First-principles data

HSE06 gives tetragonal MgZr2ScN (P4/mmm, No. 123) (+0.8% (001) biaxial strain) a lowest optical phonon at the zone centre (negative if imaginary) of 187.7 cm⁻¹.
LDA predicts that pilsenite (Bi4Te3) (P = 1.5 GPa) (remark: without LO-TO splitting) has a highest zone-center phonon frequency of 139 cm⁻¹. In the lab, Bi4Te3 (R-3m) shows a highest zone-centre phonon of 132.2 cm⁻¹ (film, 50 nm, Raman).
HSE06 predicts that cubic spinel In2CdO4 (+0.5% axial strain in the [001] direction) (remark: without LO-TO splitting) has a highest zone-center phonon frequency of 610 cm⁻¹.
PET-OMAD-S (machine-learned potential) predicts that orthorhombic AlIn3SbAs3 (Pmm2, No. 25) (remark: without LO-TO splitting) has a highest zone-center phonon frequency of 321 cm⁻¹.
r²SCAN predicts that tetragonal In2ScYN4 (P-42m, No. 111) has a volume of 15.9 Å³ per atom.
PBEsol+SOC predicts that tetragonal TaTiN (P4/mmm, No. 123) has a density of states within about 0.2 eV of the Fermi level of 0.359 states/eV per atom and a mean Fermi velocity of 3.554 10⁵ m/s.
rVV10 gives ZrMoSe3Te (P3m1) (at 1 GPa) a volume of 24.0 Å³ per atom.
PBEsol gives monoclinic MoW4 (C2/m, No. 12) an electron-phonon coupling constant λ of 0.299 and an electrons' mean free path at 300 K of 15.99 nm.
PBEsol gives PtBiTe (Pmn21) (+2.4% uniaxial strain along [001]) (remark: without LO-TO splitting) a highest zone-center phonon frequency of 158 cm⁻¹.
HSE06+D3 gives rhombohedral YOI (R-3m, No. 166) a computed smallest direct gap of 3.345 eV.
rev-vdW-DF2 predicts that rhombohedral PtFe2Mn (R-3m, No. 166) (remark: not the ground state) has a net magnetic moment of 2.25 μB per atom.
PBEsol gives cubic TaHfK2O6 (Fm-3m, No. 225) (remark: doubtful) an electron-phonon coupling constant λ of 0.119 and an electrons' mean free path at 300 K of 6.766 nm.
N12 gives tetragonal SnMo3 (P4/mmm, No. 123) a formation energy of 0.19 eV per atom.
PBEsol predicts that tetragonal Ni2PtFe (P4/mmm, No. 123) has a density of states within about 0.2 eV of the Fermi level of 0.838 states/eV per atom, a mean Fermi velocity of 3.146 10⁵ m/s, a spin polarisation near the Fermi level of -56.38 %, a shear modulus (Hill average) of 109.9 GPa, a Young's modulus (Hill average) of 285.2 GPa and an elastic constant C11 of 335.9 GPa.
r²SCAN predicts that Sr3CaO4 (Pm-3m) (+1% uniaxial strain along [001]) has a volume of 16.6 Å³ per atom.
PBEsol gives α-GeTe (+3% axial strain in the [11-20] direction) an energy relative to the unstrained cell of 5.540 meV/atom and a uniaxial stress, positive in tension of 2.260 GPa.